Computed values

## In3PAsSb in P3m1, neutral Sb vacancy, 24-atom cell, from the pure elements
PBEsol results
remark: doubtful
energy of formation: 1.71 eV

## BaCdSnH2 in P3m1, neutral antisite Sn on the Cd sublattice, 40-atom cell, chemical potentials of the pure elements
PET-OMAD-S (machine-learned potential) results
energy of formation: 0.39 eV

## RhCo in R-3m, (10-10) surface, 5.3 Å film
r²SCAN results
vacuum work function: 4.61 eV

## TaNbC in P3m1, neutral Ta vacancy, 27-atom cell, chemical potentials of the pure elements
PBE results
energy of formation: 4.92 eV

## Pd2Co3NiO6 in C2/m
PET-OMat-S (machine-learned potential) results
remark: without LO-TO splitting
highest-frequency Γ mode without LO–TO splitting: 691 cm^-1

## SnGeSi10 in Pm
MACE-MPA-0 (machine-learned potential) results
Hill-averaged shear modulus GH: 42.86 GPa
aggregate Young's modulus Y (VRH): 109.3 GPa
maximum zone-centre vibrational frequency of the computational cell: 423.5 cm^-1
enthalpy of mixing ΔH_mix from the P2/m end members GeSi5 and SnSi5: -0.932 meV atom⁻¹
ν_VRH: 0.275
empirical Vickers hardness estimate: 6.472 GPa

## WC-type molybdenum phosphide(11-20), film thickness 6.5 Å
PBE results
mean NN distance: 2.414 Å
vertical distance between the film's topmost and bottommost nuclei: 5.121 Å
minimum atomic pair distance r_min: 2.379 Å

## BAlN2(11-20) in P3m1, film thickness 5.7 Å
PBEsol results
conduction band minimum below the vacuum level: 2.81 eV

## Al2B2As3Sb(010) in Cm, film thickness 3.7 Å
PBEsol results
mean NN distance: 2.132 Å
vertical distance between the film's topmost and bottommost nuclei: 2.869 Å
minimum atomic pair distance r_min: 1.973 Å

## baddeleyite (zirconia), (001) facet, film thickness 10.4 Å
HSE06@PBE results
conduction band minimum below the vacuum level: 2.78 eV
measured: ZrO2 (phase not stated): electron affinity = 2.4 eV

## calcium copper oxychloride in I4/mmm
PBE results
calculated bandgap energy: 0.00 eV
measured: band gap = 2.0 eV (single crystal, 77 K, scanning tunnelling spectroscopy)

## wurtzite aluminum nitride(10-10), film thickness 5.4 Å
PBE+D3(BJ) results
ionization potential (IP): 5.62 eV
measured: AlN (P63mc): ionisation energy = 9.5 eV (air-exposed epitaxial film, unchanged after sputter and anneal, synchrotron ARUPS)